{"formula": "InVTe2O8", "sg": "P21/c", "xc": "r2SCAN+rVV10", "volume [Å³/atom]": 13.9, "lab value": "volume 14.09 Å³/atom (200 K, diffraction)"}
{"formula": "Ba₃Sr₄(BO₃)₃F₅", "sg": "P6₃mc, #186", "xc": "r2SCAN", "volume [Å³/atom]": 14.7, "lab value": "volume 14.86 Å³/atom (293 K, diffraction)"}
{"formula": "Bi₄F₁₅", "sg": "R3̄c, #167", "xc": "r2SCAN", "volume [Å³/atom]": 15.6}
{"formula": "ZnSiAs₀.₂₁₉P₁.₇₈₁", "sg": "I4̄2d, #122", "case": "random alloy", "xc": "r2SCAN", "volume [Å³/atom]": 19.2}
{"formula": "La0.2Bi1.8Sn2O7", "sg": "Fd-3m", "case": "random alloy", "xc": "r2SCAN", "remark": "The cell didn't keep the structure that is given, since the atoms of one kind of site moved 0.35 Å together, so its values are those of a distorted form", "volume [Å³/atom]": 14.0}
{"formula": "BaAgP0.733Sb0.267", "sg": "P63/mmc", "case": "random alloy", "xc": "r2SCAN+rVV10", "volume [Å³/atom]": 27.2}
{"formula": "La₃Ni₂P₂N₃", "sg": "I4/mmm, #139", "xc": "r2SCAN", "volume [Å³/atom]": 15.5}
{"formula": "Ba2Ta7.5Nb7.5O32", "sg": "R-3", "case": "random alloy", "xc": "r2SCAN", "volume [Å³/atom]": 12.8}
{"formula": "Sc0.233Ca0.767Ge", "sg": "Cmcm", "case": "random alloy", "xc": "r2SCAN", "volume [Å³/atom]": 23.1}
{"formula": "SrP₃", "sg": "C2/m, #12", "xc": "r2SCAN", "volume [Å³/atom]": 22.3}
{"formula": "Co2Mn0.25Ta0.75Al", "sg": "Fm-3m", "case": "random alloy", "xc": "r2SCAN", "volume [Å³/atom]": 12.6}
{"formula": "SrZrO3", "sg": "Cmcm", "xc": "r2SCAN", "volume [Å³/atom]": 13.9, "lab value": "SrZrO3 (Pnma): volume 13.79 Å³/atom (diffraction)"}
{"formula": "Zr₀.₉₂₅Ge₀.₀₇₅O₂", "sg": "P2₁/c, #14", "case": "random alloy", "xc": "r2SCAN", "volume [Å³/atom]": 11.7}
{"formula": "V₃Ge₀.₇₅Al₀.₂₅", "sg": "Pm3̄n, #223", "case": "random alloy", "xc": "r2SCAN", "volume [Å³/atom]": 13.5}
{"formula": "C8H8BiCl3N4", "sg": "P-1", "xc": "r2SCAN+rVV10", "volume [Å³/atom]": 12.9, "lab value": "volume 13.29 Å³/atom (100 K, diffraction)"}
{"formula": "Sr₀.₆₅Ba₀.₃₅WO₄", "sg": "I4₁/a, #88", "case": "random alloy", "xc": "r2SCAN", "volume [Å³/atom]": 15.4}
{"formula": "Ti₀.₇₅Re₀.₂₅", "sg": "P6₃/mmc, #194", "case": "random alloy", "xc": "r2SCAN", "remark": "The cell didn't keep the structure that is given, since the atoms of one kind of site moved 0.41 Å together, its atoms lie 0.40 Å (rms) from their sites and it was strained by 11%, so its values are those of a distorted form", "volume [Å³/atom]": 16.1}
{"formula": "Ti₀.₅Zr₀.₅B₂", "sg": "P6/mmm, #191", "case": "random alloy", "xc": "r2SCAN", "volume [Å³/atom]": 9.5}
{"formula": "SmCuP₂", "sg": "I4/mmm, #139", "xc": "r2SCAN", "volume [Å³/atom]": 17.6, "lab value": "volume 17.90 Å³/atom (diffraction)"}
{"formula": "Ba₃NbAsO₈", "sg": "R3̄m, #166", "case": "random alloy", "xc": "r2SCAN", "volume [Å³/atom]": 16.6}
{"formula": "Cu₂Hg₀.₇₅Fe₀.₂₅SiS₄", "sg": "Pmn2₁, #31", "case": "random alloy", "xc": "r2SCAN", "volume [Å³/atom]": 18.9}
{"formula": "AlP0.754As0.246", "sg": "F-43m", "case": "random alloy", "xc": "r2SCAN", "volume [Å³/atom]": 21.1}
{"formula": "V₀.₇₅Mn₀.₂₅O₂", "sg": "Pnma, #62", "case": "random alloy", "xc": "r2SCAN+U", "volume [Å³/atom]": 10.7}
{"formula": "NaPr₂IrO₆", "sg": "P2₁/c, #14", "xc": "r2SCAN", "volume [Å³/atom]": 13.1, "lab value": "volume 13.03 Å³/atom (diffraction)"}